Simulation summary

At the GGA-PBEsol level, Ga2AlNAs2 [P3m1] shows a heat of formation of -0.27 eV per atom. According to GGA-PBEsol, Cd3PbTe4 [Amm2] has a heat of formation of -0.27 eV per atom. According to AM05, Ni3Cu [Pmmm] has a heat of formation of 0.03 eV per atom. According to PBE+D3(BJ), VSnS4 [P3m1] has a heat of formation of -0.65 eV per atom. At the r2SCAN meta-GGA level, Sn2PbSi [R3m] shows a heat of formation of 0.20 eV per atom. According to vdW-DF-C09, Ta5V2C6Si [R3m] (remark: doubtful: it includes the strain energy of another functional's geometry) has a heat of formation of -0.64 eV per atom. At the r2SCAN meta-GGA level, K2GeBr6 [Fm-3m] shows a heat of formation of -1.34 eV per atom. According to revPBE, Nb2Si3C5 [R3m] has a heat of formation of 0.05 eV per atom. At the vdW-DF-C09 level, InNbP2Br2 [P2/m] shows a heat of formation of -0.34 eV per atom. According to SCAN, AlB3N3P [Pmm2] (remark: doubtful: it includes the strain energy of another functional's geometry) has a heat of formation of -0.68 eV per atom. At the GGA-PBE level, Ta3NbO10 [Pm] shows a heat of formation of -2.82 eV per atom. At the WC level, W2Mo2GeSi7 [P4mm] (remark: doubtful: it includes the strain energy of another functional's geometry) shows a heat of formation of -0.43 eV per atom. At the GGA-PBE level, TiVCd [I4mm] (remark: doubtful: it includes the strain energy of another functional's geometry) shows a heat of formation of 0.15 eV per atom. According to GGA-PBEsol, BaCaAg2Si2 [Pmm2] has a heat of formation of -0.30 eV per atom. According to GGA-PBE, SnGe3Te4 [R-3m] has a heat of formation of -0.14 eV per atom. At the r2SCAN meta-GGA level, CsCl-type NiIn shows a heat of formation of -0.11 eV per atom. As measured, NiIn (P6/mmm) has a formation enthalpy of -47.35 kJ/mol (298.15 K, experimental value quoted from Schmid). At the r2SCAN meta-GGA level, NiTi2 [Fm-3m] (remark: doubtful: it includes the strain energy of another functional's geometry) shows a heat of formation of 0.08 eV per atom. Measurements on NiTi2 (Fd-3m) find a formation enthalpy of -75.8 kJ/mol (give or take 0.018, by solution calorimetry). At the GGA-PBE level, HfCrN2 [P-6m2] shows a heat of formation of -0.77 eV per atom. At the DFT-LDA level, ZnGa2O4 spinel shows a heat of formation of -2.16 eV per atom. At the PBE+D3(BJ) level, Nb3WS8 [Imm2] shows a heat of formation of -1.10 eV per atom. At the GGA-PBEsol level, WReS6 [P4/m] shows a heat of formation of -0.24 eV per atom. At the GGA-PBEsol level, YNbO4 [P2/c] (P2/c starting geometry) (remark: doubtful: it includes the strain energy of another functional's geometry) shows a heat of formation of -3.27 eV per atom. According to rSCAN, MgSi3 [P-6m2] (remark: doubtful: it includes the strain energy of another functional's geometry) has a heat of formation of 0.52 eV per atom. At the PBE+U level, SrFeAlO4 [C2] shows a heat of formation of -2.79 eV per atom. At the GGA-PBE level, Cd7S5Se2 [R3m] shows a heat of formation of -0.63 eV per atom. At the GGA-PBEsol level, Hf3Co3Ge2Si [P-6] shows a heat of formation of -0.76 eV per atom. At the GGA-PBE level, Pb2BiVO6 [Pmm2] shows a heat of formation of -1.42 eV per atom. According to SCAN, LaYTi2O6 [Pm] (remark: doubtful: it includes the strain energy of another functional's geometry) has a heat of formation of -3.39 eV per atom. According to r2SCAN meta-GGA, BaSrIn6 [Fm-3m] has a heat of formation of -0.36 eV per atom. At the GGA-PBEsol level, Na2S3 [Cmc2_1] shows a heat of formation of -0.69 eV per atom. Experimentally, Na2S3 (phase not stated) has a formation enthalpy of -103.4 kcal/mol (298 K). At the GGA-PBE level, SrOs4Sb12 [Im-3] shows a heat of formation of -0.13 eV per atom. At the vdW-DF-cx level, GaAl3As3Sb [Ima2] (remark: doubtful: it includes the strain energy of another functional's geometry) shows a heat of formation of -0.31 eV per atom.